Calculated properties

With PBEsol, we obtain for SrZn2Ge2 (I4/mmm) (at 1 GPa) a calculated bandgap of 0.00 eV. Experiment gives SrZn2Ge2 (I4/mmm) at ambient pressure a band gap of 0 eV (metallic, no gap).